Calculated properties

When undoped Ta2O5 (Amm2) is measured, the band gap is 4.0 eV (powder, diffuse reflectance). HSE06@PBE predicts that a neutral O vacancy (site 3 of 3) in Ta2O5 (C2/m) (28-atom cell) has a theoretical width of the largest electronic gap close to EF of 3.428 eV and a theoretical highest occupied to lowest unoccupied eigenvalue gap of 1.623 eV.

SevenNet-l3i5 (machine-learned potential) gives a lead-on-aluminum substitution in GaAlO₃ (R3c) (on 1 of 8 sublattice sites) a substitutional energy of 7.6 eV.

PET-MAD-S 1.6 (machine-learned potential) predicts that a (100)-oriented WP₂ surface (C2/m) (3.7 Å thick film) has a surface energy γ of 1.5 J m-2.

PBE gives the neutral aluminum vacancy (6-fold site) in spinel CuAl₅S₈ (28-atom supercell, elemental reference states) an E_form of 4.9 eV.

PBEsol predicts that a thin film exposing the (110) face of NbC (~13 Å thick, outermost Nb replaced by V) has an average nearest-neighbor distance of 2.117 Å, a thickness excluding van der Waals radii of 10.82 Å and a nearest-neighbor distance between a substituted site and the rest of the film of 1.966 Å.

PBEsol gives InGa₂Sb₃ (Imm2) a ΔEf of -0.1 eV/atom.

PBE predicts that Pb substituting for Ag (next to 6 Ag and 6 Al) in Ag5Cu2Al5 (P3m1) (20% Pb) has a density of states N(E) averaged over approximately EF ± 0.4 eV of 0.370 states/eV per atom.

rVV10 predicts that the (11-20) surface of InGaAlAs3 (P3m1) (4.2 Å film) has a CBM depth below vacuum of 3.7 eV.

PBE gives a (100)-oriented ZrTiSi₂ surface (Pmn2₁) (3.7 Å thick film) (remark: doubtful: it includes the strain energy of another functional's geometry) a surface energy γ of 1.9 J m-2.

PBEsol gives NiCu (P6̄m2) a density of states N(E) averaged over approximately EF ± 0.2 eV of 0.886 states/eV per atom, a ⟨vF⟩ of 3.232 10⁵ m/s, a near-EF spin polarization of -24.70 % and a largest local magnetic moment (spin contribution) of 0.189 μ_B.

PW91 predicts that a bismuth-on-tellurium substitution in Cd₃Se₂Te (P3m1) (on 1 of 4 sublattice sites) (remark: doubtful: the moment doesn't fit the electron count, so bands are partly filled on this k-mesh) has a total spin moment ms of the cell of 0.667 μ_B and a largest local magnetic moment (spin contribution) of 0.357 μ_B.

HSE06@PBE gives a nanosheet of Sb₄S₃Te₃ (Cm) (1L) (remark: doubtful) an IP of 5.9 eV.